Formula	Space group	System	Functional	Remark	Result	measured
Nb₃W₃Zr₂	Immm	using the Nb₃V₂W₃ cell parameters	DFT (PBEsol)	-	density of states within about 0.2 eV of the Fermi energy 0.884 states/eV per atom; modulus of rigidity (Hill average) 80.97 GPa; Young's modulus E in the Hill approximation 221.8 GPa; Poisson's ratio (Voigt–Reuss–Hill average) 0.370; longitudinal wave speed c_L in a polycrystal 5.408 km s⁻¹; polycrystalline transverse sound velocity 2.457 km s⁻¹	-
Hf2NbMo3	R-3m	-1% biaxial strain in the (0001) plane	DFT (PBEsol)	-	density of states within about 0.2 eV of the Fermi energy 0.598 states/eV per atom; strain energy 4.018 meV per atom; avg. in-plane stress (+ = tension) -3.322 GPa	-
AgTa₅	C2/m	-	DFT (PBEsol)	-	density of states within about 0.2 eV of the Fermi energy 0.827 states/eV per atom	-
In₃Mn₂Ni	P4/mmm	-	MS-B86bl	-	density of states within about 0.2 eV of the Fermi energy 0.567 states/eV per atom; spin polarization around the Fermi energy -35.46 %; maximum local spin moment 3.398 Bohr magnetons	-
AuGaSr₂	Amm2	-	r2SCAN meta-GGA	-	density of states within about 0.2 eV of the Fermi energy 0.768 states/eV per atom; average Fermi velocity 4.083 10⁵ m/s; modulus of rigidity (Hill average) 12.19 GPa; Young's modulus E in the Hill approximation 32.80 GPa; Poisson's ratio (Voigt–Reuss–Hill average) 0.345; longitudinal wave speed c_L in a polycrystal 2.933 km s⁻¹	-
Cu3Au-type GeMn₃	-	biaxially strained by +0.8% in the (111) plane	LAK	-	density of states within about 0.2 eV of the Fermi energy 0.862 states/eV per atom; average Fermi velocity 3.164 10⁵ m/s; spin polarization around the Fermi energy -23.40 %; maximum local spin moment 3.386 Bohr magnetons	unstrained GeMn3 (Pm-3m): ordered moment = 0.87 μB (powder, for Mn, saturation magnetisation per Mn)
A15 AuV₃	Pm3̄n	-	OFR2	-	density of states within about 0.2 eV of the Fermi energy 1.701 states/eV per atom	-
UWN4	P4/mmm	+1.5% biaxial strain in the (001) plane	WC	-	density of states within about 0.2 eV of the Fermi energy 0.437 states/eV per atom	-
Te	Pm3̄m	at 1.5 GPa	WC	-	density of states within about 0.2 eV of the Fermi energy 0.523 states/eV per atom; average Fermi velocity 16.59 10⁵ m/s	-
Pd7Ge	Fm-3m	-	DFT (PBEsol)	-	density of states within about 0.2 eV of the Fermi energy 1.293 states/eV per atom	-
InPd₃Sn₂	P6̄m2	-	HSE06 hybrid DFT	-	density of states within about 0.2 eV of the Fermi energy 0.300 states/eV per atom	-
Fe₄Si₄U	I4/m	biaxially strained by +3.6% in the (001) plane	HSE06 hybrid DFT	not the ground state	density of states within about 0.2 eV of the Fermi energy 0.250 states/eV per atom; spin polarization around the Fermi energy -19.41 %; maximum local spin moment 2.502 Bohr magnetons	-